Calculated properties

WC gives the (100) facet of LiFeP (P4/nmm) (3.7 Å thick film) an E$_{vac}$ − E$_F$ of 4.04 eV.
DFT-PBE gives the (110) facet of PtSn$_4$ (Ccce) (8.3 Å thick film) an E$_{vac}$ − E$_F$ of 4.15 eV. Experiment gives PtSn4 (orthorhombic PtSn4, Ccce) a work function of 4.7 eV (film, (010) face, photoemission secondary electron cut-off).
DFT (LDA) gives a film, in (100) orientation, of ThPd$_2$Si$_2$ (thickness of about 10 Å, with substitution of the outermost Pd by Ni) an E$_{vac}$ − E$_F$ of 4.15 eV.
LAK predicts that a (11-20)-oriented surface of layered CoLiO2 (R-3m, rhombohedral) (t_film = 4.2 Å) has an E$_{vac}$ − E$_F$ of 4.63 eV. As measured, CoLiO2 (R-3m) has a work function of 4.36 eV (p-type).
DFT-PBE predicts that a film, in (001) orientation, of CuAsS (ca. 11 Å thick) has an E$_{vac}$ − E$_F$ of 4.80 eV.
DFT-PBE predicts that a freestanding sheet of TaVSn$_2$S$_8$ has an E$_{vac}$ − E$_F$ of 5.78 eV.
DFT (LDA) predicts that a freestanding sheet of CdI2-type TiTe$_2$ (number of layers: 3) has an E$_{vac}$ − E$_F$ of 5.08 eV. In the lab, TiTe2 (1T-CdI2 type, P-3m1) shows a work function of 5.5 eV ((001) face, very-low-energy electron diffraction).
DFT-PBEsol gives the (11$\bar{2}$0) facet of RuCo$_3$Ni$_2$ (P3m1) (6.3 Å thick film) an E$_{vac}$ − E$_F$ of 4.58 eV.
DFT-PBE predicts that a freestanding sheet of MoReS$_4$ (Cm) (thickness 1 layer) has an E$_{vac}$ − E$_F$ of 4.47 eV.
PBE+D3 gives the (10-11) surface of SrAl2Si2 (P-3m1) (13.1 Å film) an E$_{vac}$ − E$_F$ of 4.21 eV.
vdW-DF-C09 gives the (001) facet of NiAu (C2/m) (12.9 Å thick film) an E$_{vac}$ − E$_F$ of 5.05 eV.
DFT-PBE predicts that the (11$\bar{2}$0) facet of ordered AlP$_{0.5}$As$_{0.5}$ (R$\bar{3}$m) (5.5 Å thick film) has an E$_{vac}$ − E$_F$ of 4.67 eV.
rev-vdW-DF2 predicts that the (111) facet of Ir$_2$P (Fm$\bar{3}$m) (12.9 Å thick film) has an E$_{vac}$ − E$_F$ of 5.27 eV.
DFT-r2SCAN gives the (001) facet of TiNbN$_2$ (I4$_1$/amd) (4.3 Å thick film) an E$_{vac}$ − E$_F$ of 2.70 eV.
PW91 gives the (110) facet of TaWMo$_2$ (Fm$\bar{3}$m) (6.8 Å thick film) an E$_{vac}$ − E$_F$ of 4.91 eV.
vdW-DF-cx predicts that the (101) surface of Zr4CuHg (P4/mmm) (12.4 Å film) has an E$_{vac}$ − E$_F$ of 2.76 eV.
DFT-PBEsol predicts that the (100) facet of AuBiTe$_4$ (P2/m) (17.6 Å thick film) has an E$_{vac}$ − E$_F$ of 5.09 eV.
DFT-r2SCAN predicts that the (101) facet of Mn$_2$B (I4/mcm) (8.0 Å thick film) (remark: doubtful) has an E$_{vac}$ − E$_F$ of 4.54 eV.
DFT-PBE predicts that a freestanding sheet of NbSe$_2$ (P6$_3$/mmc) (thickness 1 layer) has an E$_{vac}$ − E$_F$ of 4.96 eV.
optB88-vdW gives a film, in (10$\bar{1}$0) orientation, of AuSn (ca. 12 Å thick) an E$_{vac}$ − E$_F$ of 4.49 eV.
vdW-DF-cx gives a (100) film of WMoSi4 (about 9 Å thick ({110} on the underlying tetragonal axes)) an E$_{vac}$ − E$_F$ of 4.46 eV.
r²SCAN+rVV10 gives the (001) facet of Ti$_3$Nb$_2$N$_5$ (Immm) (7.6 Å thick film) an E$_{vac}$ − E$_F$ of 3.39 eV.
rev-vdW-DF2 predicts that the (111) facet of fluorite-type NiSi$_2$ (15.6 Å thick film) has an E$_{vac}$ − E$_F$ of 4.83 eV. As measured, NiSi2 (Fm-3m) has a work function of 5.03 eV.
DFT-r2SCAN predicts that the (001) surface of Co2GaAs (P21) (9.4 Å film) has an E$_{vac}$ − E$_F$ of 4.54 eV.
optB86b-vdW predicts that the (11-20) surface of CdSnTe2 (R-3m) (6.7 Å film) has an E$_{vac}$ − E$_F$ of 4.76 eV.
DFT-PBE gives the (110) facet of TiCoCuAl (P4mm) (4.0 Å thick film) an E$_{vac}$ − E$_F$ of 4.25 eV.
DFT-PBEsol gives the (010) facet of ordered WGe$_{0.5}$Si$_{1.5}$ (Amm2) (9.1 Å thick film) an E$_{vac}$ − E$_F$ of 4.44 eV.
DFT (LDA) predicts that the (001) facet of Co$_2$NiCu$_2$ (Immm) (18.6 Å thick film) has an E$_{vac}$ − E$_F$ of 4.13 eV.
DFT-PBEsol predicts that a sheet of Hf3ZrSe7Te (remark: doubtful) has an E$_{vac}$ − E$_F$ of 5.04 eV.
DFT-PBEsol predicts that the (001) facet of Zr$_2$N (P4$_2$/mnm) (8.2 Å thick film) has an E$_{vac}$ − E$_F$ of 3.11 eV.
RPBE predicts that the (010) facet of Ag$_2$CuSn (P2$_1$/m) (4.6 Å thick film) has an E$_{vac}$ − E$_F$ of 4.12 eV.
DFT-PBE gives the (010) facet of Pd$_2$Zn (Pnma) (6.3 Å thick film) an E$_{vac}$ − E$_F$ of 4.72 eV.